First-principles data

With HSE06+D3, we obtain for ZrSnPtSe$_6$ (space group P3m1) (+3% (0001) biaxial strain, out-of-plane dimension fixed) a computed E$_g$ of 0.6 eV.
With EAM (force field), we obtain for Mo$_2$Pd$_3$Au$_3$ (space group Pmmn) an average volume per atom of 16 Å3/atom.
Calculations on Ga$_2$AlN$_2$P (space group Imm2) (biaxially strained by +1% in the (010) plane) with GGA-PBEsol yield a median energy of optical excitations of 5.482 eV, a strain-induced change in total energy of 2.289 meV atom⁻¹ and a ⟨σ$_∥$⟩ (tension positive) of 2.734 GPa.
Calculations on MnFe3Si4 (space group R3) with MACE-MPA-0 (machine-learned potential) yield a polycrystalline shear modulus in the Voigt-Reuss-Hill approximation of 122.1 GPa, a VRH Young's modulus of 293.6 GPa, an elastic stiffness c11 of 323.3 GPa, an elastic stiffness c12 of 78.26 GPa, an elastic stiffness c13 of 83.19 GPa and an elastic stiffness c33 of 344.1 GPa.
With GGA-PBEsol, we obtain for CoPd3 (space group Pmmn) (spins parallel) an average volume per atom of 14 Å3/atom.
With HSE06, we obtain for Fe$_2$IrRh$_3$Pt$_3$ (space group Cm) (+1.5% (010) biaxial strain, out-of-plane dimension fixed) (remark: not the ground state) a computed E$_g$ of 0.0 eV.
With r2SCAN+D3(BJ), we obtain for alpha-tetrathiafulvalene (C6H4S4) (space group P21/c) (at 8 GPa) an average volume per atom of 11 Å3/atom. In experiments on C6H4S4 (P21/c) at ambient pressure, the volume is 13.85 Å³/atom (98 K, diffraction).
With GGA-PBEsol, we obtain for Sn3Sb2Se6 (space group P-31m) a ΔE$_f$ of -0.3 eV per atom.
With LDA, we obtain for BaAgAsO$_4$ (space group P$\bar{4}$2c) a computed E$_g$ of 1.9 eV.
Calculations on cubic CsPbCl3 (space group Pm-3m) (-1% biaxial strain in the (001) plane) with GGA-PBEsol yield an average volume per atom of 35 Å3/atom. Experiment gives unstrained CsPbCl3 (Pm-3m) a volume of 35.22 Å³/atom (diffraction).
With SevenNet-l3i5 (machine-learned potential), we obtain for Al$_2$Ge$_2$O$_7$ (space group C2/c) a ΔE$_f$ of -2.3 eV per atom.
Calculations on SrCo2Al9 (space group P6/mmm) with r²SCAN yield an average volume per atom of 17 Å3/atom.
Calculations on Pb$_3$ZnSe$_4$ (space group P$\bar{4}$3m) with PET-OMat-S (machine-learned potential) yield an elastic stiffness c11 of 39.58 GPa, an elastic stiffness c12 of 33.01 GPa and an elastic stiffness c44 of -7.37 GPa.
Calculations on N (space group Cmcm) (under 3 GPa) with rev-vdW-DF2 yield an average volume per atom of 15 Å3/atom.
Calculations on PbGeTe6 (space group P4/mmm) (+1.6% biaxial strain in the (110) plane) with MACE-MPA-0 (machine-learned potential) yield an average volume per atom of 33 Å3/atom.
Calculations on BaCrF$_6$ (space group Fm$\bar{3}$m) with r²SCAN yield a highest spin moment of any atom of 1.779 μ_B.